a Pourbaix diagram (r2SCAN, with tabulated energies of ions and oxides) gives rhombohedral TlTaO3 [R3m] a maximum fraction of atoms other than O and H dissolved or released as gas at pH 1 between −0.7 and 0.7 V of 50 %, a volume of O-bearing solid corrosion products normalised to the parent volume where the parent is least stable in the −0.7 to 0.7 V window at pH 1 of 0.0 and a highest energy above the Pourbaix hull at pH 1 for potentials from −0.7 to 0.7 V of 0.31 eV/atom. a Pourbaix diagram (r2SCAN, with tabulated energies of ions and oxides) predicts that rhombohedral CuScO2 has a maximum fraction of atoms other than O and H dissolved or released as gas at pH 1 between −0.7 and 0.7 V of 100 %, a volume of O-bearing solid corrosion products normalised to the parent volume where the parent is least stable in the −0.7 to 0.7 V window at pH 1 of 0.0 and a highest energy above the Pourbaix hull at pH 1 for potentials from −0.7 to 0.7 V of 0.42 eV/atom. a Pourbaix diagram (r2SCAN+rVV10, with tabulated energies of ions and oxides) predicts that TlGaSe2 [I4/mcm] has a maximum fraction of atoms other than O and H dissolved or released as gas at pH 1 between −0.7 and 0.7 V of 100 %, a volume of O-bearing solid corrosion products normalised to the parent volume where the parent is least stable in the −0.7 to 0.7 V window at pH 1 of 0.0 and a highest energy above the Pourbaix hull at pH 1 for potentials from −0.7 to 0.7 V of 0.77 eV/atom. a Pourbaix diagram (r2SCAN+rVV10, with tabulated energies of ions and oxides) predicts that orthorhombic Rb2Hg3Te4 [Ibam] has a maximum fraction of atoms other than O and H dissolved or released as gas at pH 1 between −0.7 and 0.7 V of 100 %, a volume of O-bearing solid corrosion products normalised to the parent volume where the parent is least stable in the −0.7 to 0.7 V window at pH 1 of 0.0 and a highest energy above the Pourbaix hull at pH 1 for potentials from −0.7 to 0.7 V of 0.69 eV/atom. a Pourbaix diagram (r2SCAN+rVV10, with tabulated energies of ions and oxides) predicts that hexagonal CsYTe2 [P6_3/mmc] has a maximum fraction of atoms other than O and H dissolved or released as gas at pH 1 between −0.7 and 0.7 V of 100 %, a volume of O-bearing solid corrosion products normalised to the parent volume where the parent is least stable in the −0.7 to 0.7 V window at pH 1 of 0.0 and a highest energy above the Pourbaix hull at pH 1 for potentials from −0.7 to 0.7 V of 2.12 eV/atom. a Pourbaix diagram (r2SCAN, with tabulated energies of ions and oxides) gives PdTh2O5 [C2/m] a maximum fraction of atoms other than O and H dissolved or released as gas at pH 1 between −0.7 and 0.7 V of 67 %, a volume of O-bearing solid corrosion products normalised to the parent volume where the parent is least stable in the −0.7 to 0.7 V window at pH 1 of 0.0 and a highest energy above the Pourbaix hull at pH 1 for potentials from −0.7 to 0.7 V of 0.53 eV/atom. a Pourbaix diagram (r2SCAN+rVV10, with tabulated energies of ions and oxides) gives orthorhombic Tl2MoSe4 [Pnma] a maximum fraction of atoms other than O and H dissolved or released as gas at pH 1 between −0.7 and 0.7 V of 100 %, a volume of O-bearing solid corrosion products normalised to the parent volume where the parent is least stable in the −0.7 to 0.7 V window at pH 1 of 0.0 and a highest energy above the Pourbaix hull at pH 1 for potentials from −0.7 to 0.7 V of 0.67 eV/atom. a Pourbaix diagram (r2SCAN+rVV10, with tabulated energies of ions and oxides) gives tetragonal MgGa2Se4 [I-4] a maximum fraction of atoms other than O and H dissolved or released as gas at pH 1 between −0.7 and 0.7 V of 100 %, a volume of O-bearing solid corrosion products normalised to the parent volume where the parent is least stable in the −0.7 to 0.7 V window at pH 1 of 0.0 and a highest energy above the Pourbaix hull at pH 1 for potentials from −0.7 to 0.7 V of 1.20 eV/atom. a Pourbaix diagram (r2SCAN+rVV10, with tabulated energies of ions and oxides) predicts that orthorhombic Bi2TeSe2 [Pnma] has a maximum fraction of atoms other than O and H dissolved or released as gas at pH 1 between −0.7 and 0.7 V of 100 %, a volume of O-bearing solid corrosion products normalised to the parent volume where the parent is least stable in the −0.7 to 0.7 V window at pH 1 of 0.0 and a highest energy above the Pourbaix hull at pH 1 for potentials from −0.7 to 0.7 V of 0.61 eV/atom. a Pourbaix diagram (r2SCAN+rVV10, with tabulated energies of ions and oxides) predicts that HgIn2Se4 [Fd-3m] has a maximum fraction of atoms other than O and H dissolved or released as gas at pH 1 between −0.7 and 0.7 V of 86 %, a volume of O-bearing solid corrosion products normalised to the parent volume where the parent is least stable in the −0.7 to 0.7 V window at pH 1 of 0.0 and a highest energy above the Pourbaix hull at pH 1 for potentials from −0.7 to 0.7 V of 0.59 eV/atom. a Pourbaix diagram (r2SCAN, with tabulated energies of ions and oxides) gives orthorhombic PdZr2O5 [Cmmm] a maximum fraction of atoms other than O and H dissolved or released as gas at pH 1 between −0.7 and 0.7 V of 0.0 %, a volume of O-bearing solid corrosion products normalised to the parent volume where the parent is least stable in the −0.7 to 0.7 V window at pH 1 of 0.5 and a highest energy above the Pourbaix hull at pH 1 for potentials from −0.7 to 0.7 V of 0.56 eV/atom.